Computed values

DFT-PBEsol predicts that LiAlI<sub>4</sub> (space group I-4, tetragonal) (remark: without LO-TO splitting) has an ω<sub>max</sub>(Γ) of 335 cm⁻¹.

r2SCAN+rVV10 gives Ge<sub>2</sub>LaNbO<sub>6</sub> (space group R3, rhombohedral) (remark: without LO-TO splitting) an ω<sub>max</sub>(Γ) of 706 cm⁻¹.

DFT-PBEsol predicts that Al<sub>4</sub>N<sub>3</sub>P (space group P-43m, cubic) (remark: without LO-TO splitting) has an ω<sub>max</sub>(Γ) of 579 cm⁻¹.

MACE-MPA-0 (machine-learned potential) predicts that CaMg<sub>3</sub>H<sub>4</sub>As<sub>4</sub> (space group P2, monoclinic) (remark: without LO-TO splitting) has an ω<sub>max</sub>(Γ) of 1937 cm⁻¹.

DFT-PBEsol predicts that SrNiAuCd (space group R3m) (on the lattice of SrNiAuZn) (remark: without LO-TO splitting) has an ω<sub>max</sub>(Γ) of 249 cm⁻¹.

DFT-HSE06 predicts that ordered Na<sub>0.5</sub>Li<sub>0.5</sub>BeSb (space group P-3m1, trigonal) (+3.6% uniaxial deformation along [11-20]) (remark: without LO-TO splitting) has an ω<sub>max</sub>(Γ) of 484 cm⁻¹.

DFT-r2SCAN predicts that Ca<sub>3</sub>MgPBiI<sub>2</sub> (space group Pm, monoclinic) (remark: without LO-TO splitting) has an ω<sub>max</sub>(Γ) of 283 cm⁻¹.

PET-OMat-S (machine-learned potential) gives V3W5 (space group Im-3m) (-1.5% biaxial strain in the (110) plane) (remark: without LO-TO splitting) an ω<sub>max</sub>(Γ) of 305 cm⁻¹.

DFT-PBEsol gives K2ClBr (space group R-3m) (remark: without LO-TO splitting) an ω<sub>max</sub>(Γ) of 148 cm⁻¹.

PET-OMat-S (machine-learned potential) predicts that GaInNAs (space group Pmn21) (-1% biaxial strain in the (001) plane) (remark: without LO-TO splitting) has an ω<sub>max</sub>(Γ) of 537 cm⁻¹.

DFT-r2SCAN predicts that Nb<sub>5</sub>Mo<sub>3</sub> (space group P4/mmm, tetragonal) (pressurized to 1.5 GPa) (remark: without LO-TO splitting) has an ω<sub>max</sub>(Γ) of 253 cm⁻¹.

HISS gives Nb<sub>3</sub>CrC<sub>4</sub> (space group Pm-3m, cubic) (remark: without LO-TO splitting) an ω<sub>max</sub>(Γ) of 646 cm⁻¹.

DFT-r2SCAN gives high-pressure δ-V<sub>2</sub>O<sub>5</sub> (shear strain of +4.5% between the [001] and [010] directions) (remark: without LO-TO splitting) an ω<sub>max</sub>(Γ) of 976 cm⁻¹. Experimentally, unstrained V2O5 (Pmmn) has a highest zone-centre phonon of 992 cm⁻¹ (Raman spectroscopy).

PET-MAD-S 1.6 (machine-learned potential) predicts that kotulskite (PdTe) (space group P6<sub>3</sub>/mmc, hexagonal) (remark: without LO-TO splitting) has an ω<sub>max</sub>(Γ) of 156 cm⁻¹.

DFT-HSE06 predicts that TiIrGe (space group P-6m2) (+1.5% uniaxial strain along [0001]) (remark: without LO-TO splitting) has an ω<sub>max</sub>(Γ) of 268 cm⁻¹.

DFT-PBEsol gives Cr3PtN (space group Pm-3m) (remark: not the ground state; doubtful; without LO-TO splitting) an ω<sub>max</sub>(Γ) of 670 cm⁻¹.

DFT-PBEsol predicts that SrNi3Si2 (space group P6/mmm) (remark: without LO-TO splitting) has an ω<sub>max</sub>(Γ) of 371 cm⁻¹.

MACE-MPA-0 (machine-learned potential) predicts that Co<sub>2</sub>AgSn<sub>4</sub> (space group R-3m, rhombohedral) (remark: without LO-TO splitting) has an ω<sub>max</sub>(Γ) of 195 cm⁻¹.

DFT-PBEsol predicts that Sr<sub>2</sub>PbO<sub>4</sub> (space group P2<sub>1</sub>/m, monoclinic) (same cell size and shape as Sr<sub>2</sub>GeO<sub>4</sub>) (remark: without LO-TO splitting) has an ω<sub>max</sub>(Γ) of 729 cm⁻¹.

DFT-PBEsol predicts that SrZnW2O8 (space group I-4) (remark: without LO-TO splitting) has an ω<sub>max</sub>(Γ) of 910 cm⁻¹.

DFT-PBEsol predicts that Ti2CAs (space group R3m) (remark: without LO-TO splitting) has an ω<sub>max</sub>(Γ) of 614 cm⁻¹.

DFT-r2SCAN predicts that Ni<sub>2</sub>Zn<sub>2</sub>Ge (space group P-3m1, trigonal) (remark: without LO-TO splitting) has an ω<sub>max</sub>(Γ) of 271 cm⁻¹.

DFT-PBEsol gives NbO (space group Pm-3m, cubic) (+1% uniaxial deformation along [111]) (remark: without LO-TO splitting) an ω<sub>max</sub>(Γ) of 503 cm⁻¹.

SevenNet-l3i5 (machine-learned potential) predicts that LuScO2 (space group R-3m) (remark: without LO-TO splitting) has an ω<sub>max</sub>(Γ) of 567 cm⁻¹.

DFT-r2SCAN gives Ga5AlN2P4 (space group P3m1) (on the lattice of Ga5AlN2As4) (remark: without LO-TO splitting) an ω<sub>max</sub>(Γ) of 591 cm⁻¹.

DFT-HSE06 predicts that MgYSn<sub>2</sub> (space group P4/mmm, tetragonal) (remark: without LO-TO splitting) has an ω<sub>max</sub>(Γ) of 208 cm⁻¹.

DFT-HSE06 predicts that ordered Sn<sub>0.5</sub>Ge<sub>0.5</sub>O<sub>2</sub> (space group Pmmm, orthorhombic) (+4.5% [100] uniaxial strain, lateral dimensions fixed) (remark: without LO-TO splitting) has an ω<sub>max</sub>(Γ) of 824 cm⁻¹.

DFT-r2SCAN predicts that CaLa<sub>2</sub>Zn (space group P4/mmm, tetragonal) ((100)-plane biaxial strain: -1.6%) (remark: without LO-TO splitting) has an ω<sub>max</sub>(Γ) of 140 cm⁻¹.

DFT-r2SCAN gives ZrCuSi<sub>2</sub> (space group P4/nmm, tetragonal) (remark: without LO-TO splitting) an ω<sub>max</sub>(Γ) of 359 cm⁻¹.

rVV10 predicts that TiNbSe<sub>4</sub> (space group P2/m, monoclinic) ((001)-plane biaxial strain: -2%) (remark: without LO-TO splitting) has an ω<sub>max</sub>(Γ) of 299 cm⁻¹.

DFT (LDA) predicts that MgScCu<sub>2</sub> (space group Fm-3m, cubic) (remark: without LO-TO splitting) has an ω<sub>max</sub>(Γ) of 286 cm⁻¹.

DFT-r2SCAN gives AuGaTe<sub>2</sub> (space group I-42d, tetragonal) (same cell size and shape as AuInTe<sub>2</sub>) (remark: without LO-TO splitting) an ω<sub>max</sub>(Γ) of 168 cm⁻¹.